crystal	symmetry	system	functional	remark	ΔE_f [eV per atom]	lab value
monoclinic Ca3In2As4	C2/m, No. 12	-	r²SCAN+SOC	doubtful: it includes the strain energy of another functional's geometry	-0.93	-
monoclinic Fe3Ir2Pt4Ni3	P2/m, No. 10	-	HSE06	doubtful: it includes the strain energy of another functional's geometry	-0.39	-
rhombohedral V3Ru4Zn	R-3m, No. 166	-	PBEsol	-	-0.30	-
orthorhombic NiGaSe2	Amm2, No. 38	-	r²SCAN	-	-0.42	-
rhombohedral Pb4STe3	R-3m, No. 166	R3m ordered phase, 12% dissimilar pairs	SOGGA	doubtful: it includes the strain energy of another functional's geometry	-0.36	-
CrMg3	I4/mmm	-	PET-OMat-S (machine-learned potential)	-	0.28	-
cubic LuCu5	F-43m, No. 216	-	HSE06	-	-0.17	formation enthalpy = -113 kJ/mol (give or take 0.02, by direct synthesis calorimetry)
SrMoTeO6	P312	-	r²SCAN	-	-2.01	-
Cu2CrSe4	Aem2	-	mBEEF	doubtful: it includes the strain energy of another functional's geometry	-0.08	-
orthorhombic Cu4Hg2SnGeTe8	Amm2, No. 38	-	MACE-MPA-0 (machine-learned potential)	-	-0.16	-
trigonal LuScTe2	P-3m1, No. 164	-	PBEsol	-	-1.19	-
tetragonal YbH4P2	I4_1/amd, No. 141	-	PBEsol	-	-0.32	-
monoclinic C10F8N2	P2_1/c, No. 14	-	rVV10	-	-0.64	-
tetragonal Pb4SSe2Te	I-42m, No. 121	-	TM	-	-0.20	-
hexagonal Hf2ScN	P6_3/mmc, No. 194	-	HSE06	-	-0.91	-
orthorhombic Au2CdSiS4	Pmn2_1, No. 31	-	PBEsol	-	-0.34	-
tetragonal Ir5Ni	P4/mmm, No. 123	-	MACE-MPA-0 (machine-learned potential)	-	0.01	-
rhombohedral MgHg3Se4	R3m, No. 160	-	r²SCAN	-	-0.54	-
hexagonal YPt2Sn	P6_3/mmc, No. 194	-	PET-OMat-S (machine-learned potential)	-	-1.02	-
tetragonal Tl2NiSnTe4	I-42m, No. 121	-	SOGGA	doubtful: it includes the strain energy of another functional's geometry	-0.03	-
rhombohedral WN2	R-3m, No. 166	-	PBEsol	-	0.18	-
monoclinic ScHOSe	P2_1/m, No. 11	-	SevenNet-0 (machine-learned potential)	-	-1.88	-
Nb3Ru4In	R-3m	-	PET-MAD-S 1.6 (machine-learned potential)	-	-0.31	-
rhombohedral Pb2CdSnSe4	R-3m, No. 166	-	r²SCAN+SOC	-	-0.54	-